{"compound": "Ti5Ru3", "space_group": "P4/mmm", "method": "DFT-r2SCAN", "calculated band gap [eV]": 0.00}
{"compound": "SrYB2O6", "space_group": "R-3", "method": "HISS", "calculated band gap [eV]": 0.00}
{"compound": "InGaTe2S", "space_group": "Cm", "method": "HSE06+D3(BJ)", "calculated band gap [eV]": 0.92}
{"compound": "TaNi5", "space_group": "F-43m", "system": "+2.4% uniaxial strain along [111]", "method": "HSEsol", "calculated band gap [eV]": 0.00}
{"compound": "Cu2ZnSnSeTe3", "space_group": "Cm", "system": "+2% biaxial strain in the (001) plane", "method": "HSEsol", "remark": "doubtful", "calculated band gap [eV]": 0.49}
{"compound": "CsCaP", "space_group": "P4/nmm", "system": "-0.5% biaxial strain in the (001) plane", "method": "optB88-vdW", "calculated band gap [eV]": 1.83}
{"compound": "post-perovskite MgSiO3", "method": "WC", "calculated band gap [eV]": 4.79, "measured": "MgSiO3 (enstatite, Pbca): band gap 8.8 eV (300 K, normal-incidence specular reflectance)"}
{"compound": "Al2Te3", "space_group": "Imm2", "method": "DFT-r2SCAN", "remark": "doubtful: two programs disagree under PBEsol", "calculated band gap [eV]": 1.40, "measured": "Al2Te3 (hexagonal, P63mc): band gap 2.3 eV"}
{"compound": "Cs2SrPbCl6", "space_group": "Fm-3m", "method": "DFT-r2SCAN", "calculated band gap [eV]": 4.79}
{"compound": "Fr4AuBr3", "space_group": "Cmmm", "method": "r²SCANh", "calculated band gap [eV]": 3.87}
{"compound": "skippenite (Bi2Se2Te)", "space_group": "R-3m", "system": "at 3 GPa", "method": "MN12-L", "calculated band gap [eV]": 0.91, "measured": "Bi2Se2Te (alloy, R-3m) at ambient pressure: band gap 0.25 eV (ARPES at 10-80 K)"}
{"compound": "HfTiMoCu", "space_group": "Imm2", "method": "DFT-HSE06", "calculated band gap [eV]": 0.00}
{"compound": "Al2NP", "space_group": "Pmn21", "system": "+3% biaxial strain in the (001) plane", "method": "DFT-r2SCAN", "calculated band gap [eV]": 0.62}
{"compound": "As", "space_group": "C2/m", "method": "HSE06+D3(BJ)", "calculated band gap [eV]": 0.00, "measured": "As (grey amorphous): band gap 1.2 eV (300 K)"}
{"compound": "Ge2O3", "space_group": "P2_1/c", "method": "ωB97X", "calculated band gap [eV]": 7.99}
{"compound": "CsTlPdS2", "space_group": "Cm", "method": "DFT-HSE06", "calculated band gap [eV]": 1.40}